- K2TiF6 (Fm-3m): PET-MAD-S 1.6 (machine-learned potential) cell volume per atom 15 A^3/atom; vs expt.: K2TiF6 (P-3m1): volume 14.63 Å³/atom (diffraction)
- wulfenite (PbMoO4) (I41/a, no. 88): DFT-PBEsol calculated electronic band gap 2.5 eV
- Ni5Pb (Cmmm, no. 65): SevenNet-l3i5 (machine-learned potential) G_Hill 55.91 GPa, VRH-averaged elastic modulus E 149.8 GPa, isotropic Poisson ratio (VRH) 0.339, polycrystalline longitudinal sound velocity 4.609 km s⁻¹, polycrystalline transverse sound velocity 2.273 km s⁻¹, Debye temperature (elastic) 324.8 K
- YTaN2O (Ima2): DFT-PBEsol hole effective mass mh* harmonically averaged over directions 1.585 m₀, G_Hill 107.4 GPa, VRH-averaged elastic modulus E 278.0 GPa, isotropic Poisson ratio (VRH) 0.294, polycrystalline longitudinal sound velocity 6.577 km s⁻¹